Simulation summary

Compound & Space group & System & experiment & Theory & Remark & Highest-frequency Γ mode without LO–TO splitting [1/cm] \\
\hline
Zn$_2$SnMgO$_4$ & Cm & - & - & MACE-MPA-0 (machine-learned potential) & without LO-TO splitting & 534 \\
D022 Al$_3$V & I4/mmm & +2.4% biaxial strain parallel to (001) & - & PBEsol & without LO-TO splitting & 355 \\
ordered W$_{0.5}$Mo$_{0.5}$S$_2$ & P$\bar{6}$m2 & +3% biaxial strain parallel to (0001) & - & PBE+D3(BJ) & without LO-TO splitting & 452 \\
AlAg & P$\bar{6}$m2 & - & - & PBE & without LO-TO splitting & 249 \\
TaTi$_2$KO$_6$ & P4mm & - & - & MACE-MPA-0 (machine-learned potential) & not the ground state; without LO-TO splitting & 835 \\
Ta$_3$Hf$_2$C$_5$ & R$\bar{3}$m & - & - & PET-MAD-S 1.6 (machine-learned potential) & without LO-TO splitting & 660 \\
GaIn$_2$Sb$_3$ & I$\bar{4}$m2 & - & - & PET-OMat-S+D3(BJ) (machine-learned potential) & without LO-TO splitting & 201 \\
Mg$_3$P$_2$ & P$\bar{3}$m1 & - & - & PET-OMat-S (machine-learned potential) & without LO-TO splitting & 331 \\
rock salt AlN & - & - & AlN (F-43m): highest zone-centre phonon = 646 cm⁻¹ (film, infrared spectroscopic ellipsometry) & LDA & without LO-TO splitting & 484 \\
NbSi & Cmmm & - & - & PET-OMAD-S (machine-learned potential) & without LO-TO splitting & 396 \\
Ga$_2$YN$_3$ & P3m1 & - & - & r2SCAN & without LO-TO splitting & 718 \\
TiNiAl2 & I4/mmm & +4.5% uniaxial strain along [001] & - & PBE & without LO-TO splitting & 354 \\
SiGe7 & P3m1 & -1.5% uniaxial strain along [0001] & - & GFN1-xTB (tight binding) & without LO-TO splitting & 320 \\
GeBi$_2$Te$_4$ & - & sheet & - & PBEsol & without LO-TO splitting & 180 \\
Ca$_3$CS & Pm$\bar{3}$m & - & - & PBEsol & without LO-TO splitting & 406 \\
SnIn & P6$_3$/mmc & +1% biaxial strain parallel to (11$\bar{2}$0) & - & PBE+D3(BJ) & without LO-TO splitting & 123 \\
cubic ZrO$_2$ & Fm$\bar{3}$m & under 16 GPa & ZrO2 (monoclinic, P21/c) at ambient pressure: highest zone-centre phonon = 753 cm⁻¹ (powder, Raman spectroscopy) & r2SCAN & without LO-TO splitting & 623 \\
NiLi$_2$As$_2$ & Cmcm & - & - & MACE-MPA-0 (machine-learned potential) & without LO-TO splitting & 278 \\
ordered PbTe$_{0.5}$S$_{0.5}$ & R$\bar{3}$m & -1.5% biaxial strain parallel to (0001) & - & PBE & without LO-TO splitting & 162 \\
Co$_2$CdO$_3$ & I$\bar{4}$m2 & - & - & PET-OMat-S (machine-learned potential) & not the ground state; without LO-TO splitting & 480 \\
zinc-blende GaBi & F-43m & - & - & r2SCAN & without LO-TO splitting & 182 \\
ordered ZnS$_{0.75}$Se$_{0.25}$ & P3m1 & - & - & PET-OMAD-S (machine-learned potential) & without LO-TO splitting & 333 \\
BiSnSbTe$_4$ & I$\bar{4}$m2 & - & - & PET-OMAD-S+D3(BJ) (machine-learned potential) & without LO-TO splitting & 127 \\
CsCl-type RhFe & - & - & - & PBEsol & without LO-TO splitting & 198 \\
PdPtCo$_2$ & P4mm & - & - & SevenNet-l3i5 (machine-learned potential) & without LO-TO splitting & 268 \\
Al$_4$Ba & I4/mmm & +1.5% biaxial strain parallel to (001) & - & PBE+D3 & without LO-TO splitting & 324 \\
InSr$_2$PO$_6$ & Fm$\bar{3}$m & - & - & SevenNet-0 (machine-learned potential) & without LO-TO splitting & 867 \\
TiAl$_2$BaO$_6$ & I$\bar{4}$2m & - & - & SevenNet-l3i5 (machine-learned potential) & without LO-TO splitting & 781 \\
ordered Ga$_{0.5}$Al$_{0.5}$As & P3m1 & lattice parameters set to GaAlP$_2$ values & - & PBEsol & without LO-TO splitting & 409 \\
zinc blende BP & - & -3% strain along the [110] axis, no transverse cell relaxation & unstrained BP (zinc blende, F-43m): highest zone-centre phonon = 794 cm⁻¹ (300 K, Raman scattering) & PBE+D3(BJ) & without LO-TO splitting & 866 \\
Zn$_2$MgO$_3$ & P$\bar{3}$m1 & +4.5% biaxial strain parallel to (0001) & - & PBEsol & without LO-TO splitting & 516 \\
NbAs & I41md & +3.6% uniaxial strain along [001], other dimensions held & unstrained NbAs (non-centrosymmetric body-centred tetragonal (NbAs type), I41md): highest zone-centre phonon = 268.2 cm⁻¹ (single crystal, 300 K, polarized micro-Raman) & SevenNet-l3i5 (machine-learned potential) & without LO-TO splitting & 230 \\